When NaMgAs (P4/nmm) is measured, the volume is 23.26 Å³/atom (diffraction). When NaMgAs (space group P4/nmm) is calculated with PET-OMAD-S+D3(BJ) (machine-learned potential), the volume is 21 Å³/atom.

Experiment gives C (Fd-3m) at ambient pressure a volume of 5.67 Å³/atom (diffraction). We ran LCBOP (force field) on cubic diamond (carbon) (at 8 GPa) and found that its volume is 6 Å³/atom.

When AlN (P63mc) is measured, the volume is 10.43 Å³/atom (diffraction). We ran DFT (PBEsol) on zinc-blende aluminum nitride and found that its volume is 10 Å³/atom.

We ran r2SCAN+SOC on Ti2TaWN2 (space group P4mm) and found that its volume is 12 Å³/atom.

Measurements on Li2PtGa (F-43m) find a volume of 13.97 Å³/atom (diffraction). When Li2PtGa (space group F-43m) is calculated with DFT (LDA), the volume is 13 Å³/atom.

In the lab, Cd (P63/mmc) at ambient pressure shows a volume of 21.59 Å³/atom (diffraction). When hcp cadmium (space group P63/mmc) (at 1 GPa) is calculated with DFT (PBEsol), the volume is 21 Å³/atom.

We ran PET-OMat-S (machine-learned potential) on SrZn2As2 (space group P-3m1) and found that its volume is 23 Å³/atom.

Experimentally, BN (F-43m) at ambient pressure has a volume of 5.91 Å³/atom (diffraction). When BN (space group F-43m) (at 2 GPa) is calculated with GFN1-xTB (tight binding), the volume is 6 Å³/atom.

When Hf3ZrNi4Sn4 (space group P-43m) is calculated with DFT (PBEsol), the volume is 18 Å³/atom.

We ran PET-OMAD-S (machine-learned potential) on Sr2TeS (space group P4/mmm) and found that its volume is 32 Å³/atom.

Measurements on RbI (Fm-3m) at ambient pressure find a volume of 49.47 Å³/atom (diffraction). When rock-salt rubidium iodide (space group Fm-3m) (at 1 GPa) is calculated with PET-OMAD-S (machine-learned potential), the volume is 45 Å³/atom.

We ran DFT (PBEsol) on rock-salt tin arsenide (at 4.5 GPa) and found that its volume is 22 Å³/atom.

We ran DFT (PBEsol) on Zn4TeO3 (space group P-43m) and found that its volume is 15 Å³/atom.

When D022 VAl3 (space group I4/mmm) is calculated with MACE-MPA-0 (machine-learned potential), the volume is 14 Å³/atom.

When B2 IrAl (space group Pm-3m) (at 2 GPa) is calculated with DFT (PBEsol), the volume is 13 Å³/atom.

When delta-Al3Ni2 is calculated with SevenNet-l3i5 (machine-learned potential), the volume is 14 Å³/atom.

When ZnTe (F-43m) is measured, the volume is 28.08 Å³/atom (diffraction). We ran PBE+D3 on zinc telluride (ZnTe) and found that its volume is 29 Å³/atom.

We ran rigid-ion Morse (force field) on MgZnO2 (space group P-6m2) (+2% uniaxial strain along [1-100]) and found that its volume is 11 Å³/atom.

In the lab, Mo3Si (Pm-3n) shows a volume of 14.58 Å³/atom (diffraction). When A15 Mo3Si (space group Pm-3n) is calculated with DFT (LDA), the volume is 14 Å³/atom.

We ran MACE-MPA-0 (machine-learned potential) on TiSiC2 (space group P3m1) and found that its volume is 12 Å³/atom.

Experiment gives unstrained BaSe (Fm-3m) a volume of 35.94 Å³/atom (diffraction). When rock-salt BaSe (space group Fm-3m) (-1.5% uniaxial strain along [110]) is calculated with vdW-DF-C09, the volume is 35 Å³/atom.

We ran DFT (PBEsol) on TaScS2 (space group P-6m2) and found that its volume is 19 Å³/atom.

Experiment gives NaRhO2 (R-3m) a volume of 10.75 Å³/atom (diffraction). When O3-NaRhO2 is calculated with DFT (LDA), the volume is 10 Å³/atom.

Experimentally, unstrained RuO2 (P42/mnm) has a volume of 10.46 Å³/atom (diffraction). When rutile-type ruthenium dioxide (+3% biaxial strain in the (001) plane) is calculated with DFT (PBEsol), the volume is 11 Å³/atom.